| crystal | symmetry | case | functional | remark | result | experiment |
|---|---|---|---|---|---|---|
| MgMn2Se3 | Cmcm | biaxial ε∥ = +1.5%, (001) plane | PBE | - | largest on-site spin moment 4.044 μB; strain energy 3.217 meV per atom; mean in-plane stress σ∥ (positive = tensile) 1.775 GPa | - |
| WVSe2Te2 | P-6m2 | - | LDA | - | largest on-site spin moment 0.635 μB | - |
| trinickel tellurate | R3 | biaxial ε∥ = -1%, (0001) plane | PBEsol | - | largest on-site spin moment 1.451 μB; strain energy 2.053 meV per atom; mean in-plane stress σ∥ (positive = tensile) -3.003 GPa | unstrained Ni3TeO6 (R3): ordered moment 2.03 μB (for Ni, neutron powder diffraction) |
| W3MoCrN5 | P3m1 | -0.5% uniaxial deformation along [0001] | PBEsol | doubtful | largest on-site spin moment 0.600 μB | - |
| CoZnO2 | P3m1 | +2.4% biaxial strain in (0001), no Poisson relaxation | PBEsol | - | largest on-site spin moment 2.525 μB; strain energy 11.26 meV per atom; mean in-plane stress σ∥ (positive = tensile) 6.755 GPa | - |
| lithium iron(II) phosphate | Pnma | +0.5% uniaxial deformation along [100] | PBEsol | not the ground state | largest on-site spin moment 3.584 μB; strain energy 0.035 meV per atom; uniaxial tensile stress (negative in compression) 0.548 GPa | unstrained LiFePO4 (olivine, Pnma): ordered moment 3.8 μB (for Fe, neutron diffraction) |
| HgMnAl4Se8 | F-43m | - | HSE06 | not the ground state | largest on-site spin moment 4.453 μB | - |
| Pb2HfVO6 | P4mm | - | r²SCAN | - | largest on-site spin moment 0.990 μB | - |
| Mo2Co | Fm-3m | - | LDA | not the ground state; doubtful | largest on-site spin moment 0.239 μB | - |
| Gd3CoNi | C2/m | - | PBE+U | - | largest on-site spin moment 7.080 μB | - |
| CdVO3 | Cmcm | started as Cmc21 | revTPSS | - | largest on-site spin moment 0.972 μB | - |
| Gd2RuNi2B6 | Cmmm | - | PBE+U | - | largest on-site spin moment 6.870 μB | - |
| Ca2TiMoO6 | I4/m | - | rSCAN | doubtful | largest on-site spin moment 1.409 μB | - |
| fresnoite-type V3Tl2O8 | - | - | r²SCAN | - | largest on-site spin moment 0.960 μB | - |
| CuFeRh2F12 | P-1 | - | r²SCAN | - | largest on-site spin moment 3.996 μB | - |
| EuTiO3 | Pm-3m | - | WC | - | largest on-site spin moment 6.858 μB | - |